{"formula": "Ca₃GdTe₄", "sg": "R3̄m, no. 166", "xc": "r2SCAN", "formation enthalpy [eV atom⁻¹]": -1.82}
{"formula": "Cd2SiS4", "sg": "I-42m", "xc": "r²SCAN+rVV10", "formation enthalpy [eV atom⁻¹]": -0.79}
{"formula": "Ba₂Cu₃Ge₅", "sg": "Ibam, no. 72", "xc": "r2SCAN", "formation enthalpy [eV atom⁻¹]": -0.34}
{"formula": "MnU", "sg": "Fd3̄m, no. 227", "xc": "r2SCAN", "formation enthalpy [eV atom⁻¹]": -0.11}
{"formula": "fergusonite LaNbO4", "sg": "C2/c", "xc": "r²SCAN+rVV10", "formation enthalpy [eV atom⁻¹]": -3.47}
{"formula": "BiRhSr", "sg": "P2₁/c, no. 14", "xc": "r²SCAN+rVV10", "formation enthalpy [eV atom⁻¹]": -0.62}
{"formula": "Cd₅STe₄", "sg": "R3m, no. 160", "xc": "r2SCAN", "formation enthalpy [eV atom⁻¹]": -0.58}
{"formula": "Ga₃Ru₄W", "sg": "Im3̄m, no. 229", "xc": "r2SCAN", "formation enthalpy [eV atom⁻¹]": -0.30}
{"formula": "AlAsGaP", "sg": "R3m, no. 160", "xc": "HSE06", "formation enthalpy [eV atom⁻¹]": -0.56}
{"formula": "LaZn₄", "sg": "Cmcm, no. 63", "xc": "r2SCAN", "formation enthalpy [eV atom⁻¹]": -0.38, "expt.": "formation enthalpy = -162 kJ/mol (give or take 0.031, at 298 K, by solution calorimetry in tin)"}
{"formula": "La2MgSnO6", "sg": "P21/c", "xc": "PBE0", "formation enthalpy [eV atom⁻¹]": -2.92}
{"formula": "BeZnSn2As4", "sg": "I-4", "xc": "r2SCAN", "formation enthalpy [eV atom⁻¹]": -0.25}
{"formula": "MgTe₅Zn₄", "sg": "I4̄, no. 82", "xc": "r2SCAN", "formation enthalpy [eV atom⁻¹]": -0.66}
{"formula": "BaIn₂", "sg": "Imma, no. 74", "xc": "r2SCAN", "formation enthalpy [eV atom⁻¹]": -0.66}
{"formula": "FO₃TbTi", "sg": "C2/m, no. 12", "xc": "r2SCAN", "formation enthalpy [eV atom⁻¹]": -3.76}
{"formula": "ScInTe3", "sg": "Pnma", "xc": "r²SCAN+rVV10", "formation enthalpy [eV atom⁻¹]": -0.88}
{"formula": "Sc3Cu4Ga4", "sg": "Immm", "xc": "r2SCAN", "formation enthalpy [eV atom⁻¹]": -0.46}
{"formula": "Li3Nb7O19", "sg": "P63/m", "xc": "r²SCAN+rVV10", "formation enthalpy [eV atom⁻¹]": -2.81}
{"formula": "MoW", "sg": "P4/nmm, no. 129", "xc": "r2SCAN", "formation enthalpy [eV atom⁻¹]": 0.00}
{"formula": "rubidium germanide", "sg": "I4₁/acd, no. 142", "xc": "r2SCAN", "formation enthalpy [eV atom⁻¹]": -0.27}
{"formula": "CCl₂Ho₂", "sg": "R3̄m, no. 166", "xc": "HSE06+D3", "formation enthalpy [eV atom⁻¹]": -1.80}
{"formula": "H₂Li₃", "sg": "R3̄m, no. 166", "xc": "r²SCAN+rVV10", "formation enthalpy [eV atom⁻¹]": -0.34}
{"formula": "HgSe₃Zn₂", "sg": "Imm2, no. 44", "xc": "r²SCAN+rVV10", "formation enthalpy [eV atom⁻¹]": -0.62}
{"formula": "Li3YS3", "sg": "R-3", "xc": "r2SCAN", "formation enthalpy [eV atom⁻¹]": -1.84}